- BaCuTe2 (P4/nmm): r2SCAN+rVV10 atomic volume 30.4 Å³/atom
- C13H15AlN2 (P-1, #2): r2SCAN+rVV10 atomic volume 9.1 Å³/atom
- BaZnIn3 (I4mm, #107): r2SCAN meta-GGA atomic volume 27.4 Å³/atom
- Hf3WAl8 (R3m, #160): r2SCAN meta-GGA atomic volume 16.4 Å³/atom
- Sr2Zn4AlSn3 (P-4m2): r2SCAN meta-GGA atomic volume 23.2 Å³/atom
- Tl2GaTiCl6 (P-1, #2): r2SCAN+U+rVV10 atomic volume 27.1 Å³/atom
- KPtPaSe3 (Cmcm, #63): r2SCAN+rVV10 atomic volume 25.4 Å³/atom
- Ba3NiRuIrO9 (P-3m1, #164): r2SCAN+U atomic volume 13.6 Å³/atom
- BiInSbO6 (P42nm, #102): r2SCAN meta-GGA atomic volume 13.2 Å³/atom
- Sr3Ca3Ag4 (Amm2, #38): r2SCAN meta-GGA atomic volume 31.8 Å³/atom
- FePd6Cu2 (Fmmm, #69): r2SCAN meta-GGA atomic volume 13.9 Å³/atom
- La3Mg3Pd2Au (P-62m): r2SCAN meta-GGA atomic volume 24.4 Å³/atom
- Li2NbCl6 (Pnnm): r2SCAN meta-GGA atomic volume 22.3 Å³/atom
- NaMo2(PO4)3 (C2, #5): r2SCAN+U atomic volume 13.4 Å³/atom; vs lab value: NaMo2(PO4)3 (R-3c): volume = 13.14 Å³/atom (diffraction)
- In4CrCl7 (C2/m): r2SCAN+U+rVV10 atomic volume 26.2 Å³/atom
- Li3CeTh2Se6 (C2/m, #12): r2SCAN meta-GGA atomic volume 24.6 Å³/atom
- Ba3SbAs (P21/c, #14): r2SCAN+rVV10 atomic volume 40.8 Å³/atom
- Na3AsSO3·7H2O (P21, #4): r2SCAN meta-GGA atomic volume 10.0 Å³/atom; vs lab value: volume = 10.14 Å³/atom (diffraction)
- Y4Te2SeS (P2/m, #10): r2SCAN+rVV10 atomic volume 25.6 Å³/atom
- Hf2VPd9 (P4/mmm, #123): r2SCAN meta-GGA atomic volume 15.4 Å³/atom
- LaFe2GeP (I4mm, #107): r2SCAN meta-GGA atomic volume 17.3 Å³/atom
- Na2Am(CO3)(PO4) (P21/m, #11): r2SCAN meta-GGA atomic volume 14.1 Å³/atom
- Na3Ir2O6 (R-3, #148): r2SCAN meta-GGA atomic volume 13.1 Å³/atom
- MgSe (R-3m, #166): r2SCAN+rVV10 atomic volume 29.1 Å³/atom
- BaBi2Ta2O9 (Cmc21, #36): r2SCAN meta-GGA atomic volume 14.3 Å³/atom; vs lab value: BaBi2Ta2O9 (I4/mmm): volume = 14.09 Å³/atom (diffraction)
- SrMg4Al (Pmma, #51): r2SCAN meta-GGA atomic volume 26.4 Å³/atom
- Li2FeO2 (C2/m, #12): r2SCAN+U atomic volume 8.9 Å³/atom
- Sc4SiN3 (P63/mmc, #194): r2SCAN meta-GGA atomic volume 13.2 Å³/atom
- TiInBi (Fddd, #70): r2SCAN meta-GGA atomic volume 23.8 Å³/atom
- Pt2Sn (Pnma, #62): r2SCAN meta-GGA atomic volume 17.4 Å³/atom
- LaFeIrGe2 (I-4m2, #119): r2SCAN meta-GGA atomic volume 18.6 Å³/atom
- LiSO3F (C2/m, #12): r2SCAN+rVV10 atomic volume 12.2 Å³/atom; vs lab value: volume = 13.50 Å³/atom (diffraction)